* orthorhombic potassium tantalum oxide (Cmmm, #65): r2SCAN cell parameter a 5.832 Å, lattice parameter b 11.63 Å, c lattice constant 3.943 Å
* trigonal HfSn2S2Se4 (P3m1, #156), Cl on the S site (Cl_S) (next to 3 Hf), substitution level 1/8: HSE06+D3(BJ) (remark: doubtful) calculated max. energy gap near E_F 0.972 eV
* orthorhombic La4Pt2Pd2AsP3 (Imm2, #44): HSE06 calculated band gap 0.00 eV
* monoclinic Sr2MgTeO6 (C2/m, #12), Cl on the O site (Cl_O) (5-fold site), substitution level 1/24: r2SCAN net spin magnetisation per cell 1 μB, largest atomic spin magnetic moment 0.148 μB
* rhombohedral Sc8As3SeS4 (R-3m, #166), Te on the S site (Te_S) (site 1 of 2), substitution level 1/8: HISS DOS near E_F (about ±0.4 eV) 0.339 states/eV per atom
* triclinic HfCu8In3 (P1, #1), neutral In-on-Cu antisite defect (In_Cu) (site 2 of 4), calculated in a cell of 36 atoms: PBEsol DOS near E_F (about ±0.4 eV) 0.332 states/eV per atom
* AgIn2AsSe2 (I-4m2), (100) surface, 8.5 Å film: HISS+SOC calculated lowest direct bandgap 0.754 eV
* monoclinic In2Al5GaB2P10 (Cm, #8): PET-OMat-S (machine-learned potential) polycrystalline longitudinal sound velocity 6.593 km/s, v_t (polycrystal) 3.668 km/s, θ_D^el 447.7 K
* monoclinic SrIrCuO5 (C2/c, #15): LDA DOS near E_F (about ±0.4 eV) 0.726 states/eV per atom, largest atomic spin magnetic moment 0.001 μB
* monoclinic Si8C5Ge3 (Cm, #8), As on the Ge site (As_Ge) (site 1 of 3), substitution level 1/6: HSE06 DOS near E_F (about ±0.4 eV) 0.101 states/eV per atom
* rhombohedral Ir3Co4 (R-3m, #166), (11-20) slab, 6.6 Å thick film: r2SCAN+rVV10 largest atomic spin magnetic moment 2.174 μB
* rhombohedral CrGaB2O6 (R-3, #148): LAK calculated max. energy gap near E_F 3.438 eV, calculated occupied-unoccupied gap 3.438 eV
* pyrite-type GeN2 (Pa-3), Br substituting for Ge, 1 in 8: PBEsol net spin magnetisation per cell 0.999 μB, largest atomic spin magnetic moment 0.275 μB
* monoclinic PdBr3 (C2/m, #12), sheet, 3-layer-thick film: HSE06+D3(BJ) calculated band gap 0.00 eV
* trigonal Sr2Ca4La (P3m1, #156), (11-20) slab, 5.8 Å thick film: PBEsol vacuum work function 2.72 eV
* tetragonal In6AsSb5 (P4mm, #99): BEEF-vdW (remark: doubtful) DOS near E_F (about ±0.4 eV) 0.328 states/eV per atom
* BaMgO2 (Pnma), (010) surface, 8.7 Å film: r2SCAN CBM depth below vacuum 1.17 eV
* rhombohedral LaYBi2 (R-3m, #166), (11-20) slab, 11.3 Å thick film: PBEsol vacuum work function 3.74 eV
* rhombohedral CaNbO3 (R3c, #161): MACE-MPA-0 (machine-learned potential) c44 80.65 GPa, ν_VRH 0.332, polycrystalline longitudinal sound velocity 7.479 km/s, v_t (polycrystal) 3.748 km/s, θ_D^el 534.7 K
* orthorhombic K2LiGaAs2 (Cmce, #64), (110) slab, 9.6 Å thick film: PBEsol CBM depth below vacuum 2.37 eV
* tetragonal MgYSc2O (P4/mmm, #123), neutral Mg-on-Y antisite defect (Mg_Y), 30 atoms per supercell, pure elements as reference: r2SCAN formation energy E_f 1.00 eV
* tetragonal Mn2Ga3 (P4/m, #83): r2SCAN DOS near E_F (about ±0.2 eV) 0.435 states/eV per atom, DOS spin polarization near E_F -14.37 %, largest atomic spin magnetic moment 3.356 μB
* trigonal GaBN2 (P3m1, #156), (11-20) slab, 5.7 Å thick film: HSE06 CBM depth below vacuum 2.69 eV
* ZnIn2Se2S2 (Cmm2): PET-OMat-S (machine-learned potential) compression modulus 37 GPa
* Sc2Cu2Zn (P4/mbm), In substituting for Zn, 1 in 6: PBEsol ΔE_sub -0.72 eV
* Zr2WTiTe8 (C2/m), sheet, 1 layer: rVV10 ⟨d_NN⟩ 2.832 Å, thickness between the outermost atoms 3.722 Å, cell parameter a 6.622 Å, lattice parameter b 7.701 Å
* C54-titanium disilicide: HSE06 (remark: doubtful: it includes the strain energy of another functional's geometry) heat of formation -0.58 eV atom⁻¹ [measured: formation enthalpy = -171 kJ/mol (solute-solvent drop calorimetry)]
* trigonal VSn3S4Te4 (P3m1, #156), As on the S site (As_S) (site 4 of 4), substitution level 1/12: BEEF-vdW (remark: doubtful: the cells may differ in a second way, such as a distortion that only some of them made, so their differences needn't come from the stated change) DOS near E_F (about ±0.4 eV) 0.545 states/eV per atom, DOS spin polarization near E_F 24.13 %, net spin magnetisation per cell 3.638 μB, largest atomic spin magnetic moment 1.470 μB
* Bi2SeO6 (Ccce), (110) surface, 8.0 Å film: SCAN+rVV10 (remark: doubtful: it includes the strain energy of another functional's geometry) surface energy 0.49 J/m2
* tetragonal Ti3MoNi2 (P4/mmm, #123), (110) slab, 6.6 Å thick film: HSE06 calculated band gap 0.00 eV
* orthorhombic In4GaAs2Sb3 (Imm2, #44), (100) slab, 8.9 Å thick film: HISS CBM depth below vacuum 3.79 eV
* tetragonal MgRh4In3 (I4/mmm, #139): r2SCAN+SOC DOS near E_F (about ±0.4 eV) 0.237 states/eV per atom